Formula, Symmetry, System, Theory, Remark, Result, experimental value
In2GaAlN4, I-4, -, GGA-PBE, -, lattice constant a 4.783 Å; lattice constant c 9.374 Å; density 5.922 g/cm³; mean distance to the nearest neighbour 1.988 Å, -
ThGe2 (thorium digermanide), #141, (001)-plane biaxial strain: -2.25%, GGA-PBEsol, -, theoretical band gap 0.00 eV, -
GaAlAsSb, P3m1, -, PET-MAD-S 1.6 (machine-learned potential), -, lowest optical phonon at the zone centre (negative if imaginary) 56.86 cm⁻¹, -
InC, #225, -, GGA-PBEsol, -, density 7.777 g/cm³; mean distance to the nearest neighbour 2.383 Å; lattice constant a 4.767 Å; mean distance from the In site to its 6 nearest neighbours 2.383 Å, -
galena (lead sulphide), #225, "ε_[001] = +1.6%, uniaxial", GW (G0W0 from PBEsol), -, theoretical smallest direct gap 0.790 eV, "unstrained PbS (rocksalt, Fm-3m): smallest direct gap 0.41 eV (300 K, direct)"
Fe7Co4Pd3, P4/mmm, -, GGA-PBE, -, density 8.927 g/cm³; mean distance to the nearest neighbour 2.534 Å; lattice constant a 2.778 Å; lattice constant c 22.79 Å; mean distance from the Pd site to its 14 nearest neighbours 2.840 Å, -
ScInGa2O6, P-3m1, -, SevenNet-l3i5+D3(BJ) (machine-learned potential), -, elastic constant C44 94.61 GPa; Poisson's ratio (Hill average) 0.315; longitudinal speed of sound in a polycrystal 6.973 km/s; transverse speed of sound in a polycrystal 3.627 km/s; elastic Debye temperature 536.3 K, -
ordered Ta0.5Nb0.5O2, #14, -, GGA-PBEsol, -, volume 11.7 Å³ per atom, -
ordered Ge0.5Si2.5N4, #6, "ε_[100] = +2%, uniaxial", GLLB-SC, -, theoretical smallest direct gap 6.127 eV, -
baddeleyite-type hafnium dioxide, -, at 7.5 GPa, HSE06@PBE, -, theoretical band gap 6.17 eV, "HfO2 (monoclinic, P21/c) at ambient pressure: band gap 6.0 eV (approximate)"
Cr2TeO6, #136, -, GGA-PBE, not the ground state, volume 10.7 Å³ per atom, volume 10.35 Å³/atom (diffraction)
B1 silver(I) chloride, -, relaxed from the rocksalt structure, GGA-PBE, -, volume 22.0 Å³ per atom, volume 21.33 Å³/atom (diffraction)
TiTaRu2, #123, "ε_[001] = -1%, uniaxial", GGA-PBEsol, -, mean transverse strain 0.474 %, -
SbFeNi2O6, #146, "(0001) plane strained biaxially by +2%, remaining dimensions unchanged", GGA-PBE, doubtful, density of states within about 0.2 eV of the Fermi level 0.242 states/eV per atom; spin polarisation near the Fermi level -99.82 %; energy relative to the unstrained cell 10.28 meV/atom, -
Ge2Sn, #156, -, r²SCAN, -, density of states within about 0.2 eV of the Fermi level 0.038 states/eV per atom, -
V (vanadium metal), #229, -, GGA-PBE, -, bulk modulus 183 GPa, bulk modulus 161.9 GPa (bcc)
hexagonal yttrium monoaluminate, -, at 4 GPa, GGA-PBEsol, -, theoretical smallest direct gap 4.069 eV, -
W2MoO9, #65, -, PET-OMat-S (machine-learned potential), -, lowest optical phonon at the zone centre (negative if imaginary) -326.0 cm⁻¹, -
ordered Hf0.75Zr0.25O2, #115, (100)-plane biaxial strain: -1%, r²SCAN, -, volume 10.9 Å³ per atom, -
MnFe2Ni3, P2/m, -, GGA-PBEsol, -, density of states within about 0.2 eV of the Fermi level 1.008 states/eV per atom; spin polarisation near the Fermi level 20.62 %; largest spin moment on one atom 2.458 μB, -
cubic tungstic oxide, -, (001)-plane biaxial strain: +1%, GGA-PBEsol, -, "energy relative to the unstrained cell 5.518 meV/atom; mean in-plane stress, positive in tension 6.451 GPa", -
CoAl2, #164, -, r²SCAN, -, density of states within about 0.2 eV of the Fermi level 0.456 states/eV per atom; mean Fermi velocity 5.286 10⁵ m/s; spin polarisation near the Fermi level -25.35 %; largest spin moment on one atom 1.041 μB, -
Cu3ZnSSe3, #6, -, PET-OMat-S (machine-learned potential), -, bulk modulus 67 GPa, -
ordered CdS0.625Se0.375, #156, -, GGA-PBEsol, -, density 5.207 g/cm³; mean distance to the nearest neighbour 2.543 Å; lattice constant a 4.179 Å; lattice constant c 27.33 Å; mean distance from the Cd site to its 4 nearest neighbours 2.561 Å, -
GaAs (gallium(III) arsenide), #194, at 12 GPa, SevenNet-l3i5 (machine-learned potential), -, volume 17.4 Å³ per atom, GaAs (F-43m) at ambient pressure: volume 22.59 Å³/atom (diffraction)
pyroxene NaVGe2O6, -, -, PBE+U, -, volume 12.2 Å³ per atom, volume 11.60 Å³/atom (diffraction)
HfSnO4, #115, constrained to the HfTiO4 lattice, CHGNet 0.3.0 (machine-learned potential), without LO-TO splitting, highest zone-center phonon 663 cm⁻¹, -
ordered PbS0.5Se0.5, #166, -, revPBE, -, volume 29.8 Å³ per atom, -
BiScAl2O6, #121, at 4 GPa, PET-OMat-S (machine-learned potential), -, volume 10.1 Å³ per atom, -
ordered Cd0.5Zn0.5Se0.5Te0.5, #156, (10-10)-plane biaxial strain: +1.5%, PBEsol+D3(BJ), doubtful: it includes the strain energy of another functional's geometry, energy relative to the unstrained cell 14.88 meV/atom, -
Li3NiIrO5, #2, -, PBE+U, -, volume 9.3 Å³ per atom, -
NbMoS3Se, -, "sheet, -0.75% uniaxial strain along a shortest lattice vector", GFN1-xTB (tight binding), -, theoretical band gap 0.00 eV, -